DFT (PBE) predicts that WC-type TaAs (under biaxial strain of -1.5% in the (0001) plane) has a strain normal to the (0001) plane of 1.228 %.
PBE+D3(BJ) gives Ag2Se in #225 (under biaxial strain of -1.2% in the (001) plane) a volume of 21.1 Å³ per atom. Experiment gives unstrained Ag2Se (P212121) a volume of 19.80 Å³/atom (diffraction).
DFT (PBEsol) gives Ta2Nb2MoRuN6 in #174 a theoretical band gap of 0.00 eV.
DFT (PBEsol) predicts that Cd3TeO6 in P21/c (+1% biaxial strain in the (001) plane) has a lattice constant a of 5.571 Å, a lattice constant b of 5.721 Å, a lattice constant c of 9.750 Å, a density of 7.331 g/cm³, a mean distance to the nearest neighbour of 2.040 Å and a shortest distance from O to its first shell of neighbours of 1.941 Å. In experiments on Cd3TeO6 (P21/c), a = 5.499, b = 5.639 Å (X-ray diffraction, on the paper's own axes).
PET-OMat-S (machine-learned potential) predicts that ordered RuGe0.5Si0.5 in #31 (remark: without LO-TO splitting) has a top optical phonon of 384 cm⁻¹.
DFT (PBEsol) predicts that SrCuSb in #194 (remark: without LO-TO splitting) has a top optical phonon of 192 cm⁻¹.
DFT (PBEsol) predicts that ordered Sn0.1Si0.4Ge0.5 in #8 (uniaxially strained by +2.4% along [001]) has a lattice constant a of 13.29 Å, a lattice constant b of 3.990 Å, a lattice constant c of 10.04 Å, a density of 4.286 g/cm³, a mean distance to the nearest neighbour of 2.433 Å and a shortest distance from Ge to its first shell of neighbours of 2.399 Å.
DFT (PBE) predicts that cubic perovskite CsHgF3 (+2% biaxial strain parallel to (001), zero out-of-plane strain) has a mean distance to the nearest neighbour of 2.555 Å, a shortest distance from Cs to its first shell of neighbours of 3.337 Å and a longest distance from Cs to its first shell of neighbours of 3.370 Å.
PET-MAD-S 1.6+D3(BJ) (machine-learned potential) gives HgZn3Se2Te2 in Pmm2 (+1.5% uniaxial strain along [100]) (remark: without LO-TO splitting) a top optical phonon of 213 cm⁻¹.
DFT (PBEsol) gives CaCo2Se4 in #227 a lowest optical phonon at the zone centre (negative if imaginary) of 61.61 cm⁻¹.
PET-OMAD-S+D3(BJ) (machine-learned potential) gives ordered In0.5Ga0.5Sb in #46 an energy of formation of -0.01 eV per atom.
PW91 predicts that ordered CdSe0.25Te0.75 in #8 has a hole mass (harmonic mean over directions) of 0.154 m_e.
DFT (PBEsol) gives ScYO3 in #12 a volume of 13.3 Å³ per atom.
DFT-LDA predicts that NiAs-type FeTe (relaxed from Pnma) has a net moment of 0.63 μB per atom.
GLLB-SC gives HfSi5N8 in #166 a theoretical band gap of 3.83 eV.
r2SCAN meta-GGA predicts that Ag3In3GaSb in #6 has a volume of 23.0 Å³ per atom.
DFT (PBE) predicts that alpha-V2O5 in Pmmn (+0.5% biaxial strain in the (100) plane) has a volume of 13.4 Å³ per atom. Experiment gives unstrained V2O5 (Pmmn) a volume of 12.80 Å³/atom (292 K, diffraction).
MACE-MPA-0 (machine-learned potential) gives Li2CoSe2 in #115 (remark: not the ground state; without LO-TO splitting) a top optical phonon of 382 cm⁻¹.
SevenNet-0 (machine-learned potential) gives orthorhombic La2TiO5 (under biaxial strain of -1% in the (010) plane) an energy relative to the unstrained cell of 1.637 meV/atom and a mean in-plane stress, positive in tension of -1.686 GPa.
DFT (PBE) predicts that Ga3AlO6 in R3 (+2% biaxial strain in the (0001) plane) has a lattice constant a of 5.100 Å, a lattice constant c of 13.33 Å, a density of 5.510 g/cm³, a mean distance to the nearest neighbour of 1.950 Å, a shortest distance from Al to its first shell of neighbours of 1.922 Å and a longest distance from Al to its first shell of neighbours of 2.004 Å.
DFT (PBE) predicts that W2CrCo3Ga2 in Pn-3m has a lattice constant a of 5.906 Å.
DFT (PBE) gives ordered Cd0.75Hg0.25Te in #6 (remark: doubtful: the gap is so narrow that the bands may be inverted) a hole mass (harmonic mean over directions) of 0.081 m_e.
DFT (PBE) gives PbTiSb2 in R3m (-2.4% uniaxial strain along [0001]) (remark: without LO-TO splitting) a top optical phonon of 246 cm⁻¹.
DFT (PBEsol) predicts that SiGe in P3m1 has a lattice constant a of 3.923 Å, a lattice constant c of 12.86 Å, a density of 3.905 g/cm³, a mean distance to the nearest neighbour of 2.385 Å, a shortest distance from Ge to its first shell of neighbours of 2.402 Å and a longest distance from Ge to its first shell of neighbours of 2.469 Å.